Calculations on PbHg2STe2 (Imm2) with PET-OMat-S (machine-learned potential) yield a cell volume per atom of 36.7 A^3/atom.
With GGA-PBEsol, we obtain for Cs2RhBr5 (No. 123) a cell volume per atom of 36.0 A^3/atom.
With PET-OMAD-S+D3(BJ) (machine-learned potential), we obtain for nitrous oxide (N2O) (No. 62) (at 6 GPa) a cell volume per atom of 10.8 A^3/atom.
With HSE, we obtain for Mn3Pb (No. 194) (at 2 GPa) a cell volume per atom of 19.1 A^3/atom.
With PET-MAD-S 1.6 (machine-learned potential), we obtain for TaZr4W5 (No. 123) a cell volume per atom of 18.3 A^3/atom.
Calculations on Pt7Pd (No. 225) (at 6 GPa) with PET-OMat-S (machine-learned potential) yield a cell volume per atom of 15.2 A^3/atom.
Calculations on C6H3F3 (C2/c) (at 3 GPa) with HSE06+D3 yield a cell volume per atom of 9.3 A^3/atom. In experiments on C6H3F3 (C2/c) at ambient pressure, the volume is 11.65 Å³/atom (233 K, diffraction).
With rVV10, we obtain for C3H12AlN (No. 160) a cell volume per atom of 9.0 A^3/atom.
Calculations on Sc2AuIn3 (P3m1) with PET-MAD-S 1.6 (machine-learned potential) yield a cell volume per atom of 22.2 A^3/atom.
Calculations on V3Mn2ReCo3Pt3 (No. 2) (+1.5% biaxial strain in the (100) plane) with GGA-PBEsol (remark: doubtful) yield a cell volume per atom of 12.7 A^3/atom.
With SevenNet-l3i5 (machine-learned potential), we obtain for AuAsSe4 (No. 15) (remark: doubtful: it relaxed to a cell whose proportions differ from the given one's by over 8%) a cell volume per atom of 27.6 A^3/atom.
With PET-MAD-S 1.6 (machine-learned potential), we obtain for Ni2Au3CuSn6 (No. 163) (at 12 GPa) a cell volume per atom of 18.0 A^3/atom.
Calculations on PdNiCuSn (No. 47) with DFT-LDA yield a cell volume per atom of 13.6 A^3/atom.
With GGA-PBEsol, we obtain for Pb2CdSnSe2S2 (No. 6) a cell volume per atom of 24.9 A^3/atom.
With PET-OMAD-S (machine-learned potential), we obtain for Sc2Ga3 (No. 71) a cell volume per atom of 18.3 A^3/atom.
With PET-OMat-S (machine-learned potential), we obtain for NiAgGa4 (No. 123) (-3% uniaxial strain along [001]) a cell volume per atom of 17.6 A^3/atom.
With GGA-PBEsol, we obtain for Ru2RhAl4 (No. 166) a cell volume per atom of 14.6 A^3/atom.
With GGA-PBEsol, we obtain for In4SeS4 (No. 12) a cell volume per atom of 23.0 A^3/atom.
With r²SCAN, we obtain for Nb3S5 (P1) a cell volume per atom of 18.4 A^3/atom.
Calculations on Sr2HfPbO6 (R3) with GGA-PBEsol yield a cell volume per atom of 14.1 A^3/atom.
Calculations on Cd2Zn4SSe5 (No. 8) with GGA-PBEsol yield a cell volume per atom of 23.6 A^3/atom.
Calculations on Mg6Te5Se (C2/m) with r²SCAN yield a cell volume per atom of 25.3 A^3/atom.
With DFT-LDA, we obtain for carbon dioxide (CO2) (No. 136) (at 4 GPa) a cell volume per atom of 10.4 A^3/atom. Experimentally, CO2 (Pa-3) at ambient pressure has a volume of 14.82 Å³/atom (150 K, diffraction).
With GGA-PBEsol, we obtain for ZrNbCAs (No. 186) a cell volume per atom of 14.9 A^3/atom.